[r²SCAN] orthorhombic SrNi5SnP2 (Cmcm, #63): volume = 14.9 Å³/atom
[PBE] monoclinic MnVO4 (C2/c, #15): volume = 12.7 Å³/atom
[r²SCAN] LiCuMnS2 (P21/m): volume = 16.6 Å³/atom
[r²SCAN] KNiO2 (P41212): volume = 15.1 Å³/atom
[r²SCAN] tetragonal PaZrAs2 (P4/nmm, #129): volume = 22.4 Å³/atom
[r2SCAN+rVV10] hexagonal SnMo3S3 (P63/m, #176): volume = 18.4 Å³/atom
[r²SCAN] tetragonal LaNi2B2 (I4/mmm, #139), no spin: volume = 13.4 Å³/atom
[PBE] cubic Na3NbS4 (I-43m, #217): volume = 23.4 Å³/atom
[r²SCAN] trigonal Cr3Zr4S8 (P-3m1, #164): volume = 18.0 Å³/atom
[r²SCAN] CaCu2H2 (P6/mmm): volume = 11.6 Å³/atom
[r2SCAN+rVV10] tetragonal ThI3Br (P41, #76): volume = 37.3 Å³/atom
[PBE] tetragonal KNdTe4 (P4/nbm, #125): volume = 36.2 Å³/atom; vs observed: volume 34.78 Å³/atom (diffraction)
[r2SCAN+rVV10] K2NiF4-type K2CoF4: volume = 15.0 Å³/atom
[PBE] tusionite (MnSn(BO3)2): volume = 10.4 Å³/atom; vs observed: volume 10.15 Å³/atom (diffraction)
[r²SCAN] Ni7Pt5Ge6 (Amm2), no spin: volume = 13.3 Å³/atom
[r²SCAN] tetragonal TaP (I41md, #109): volume = 15.7 Å³/atom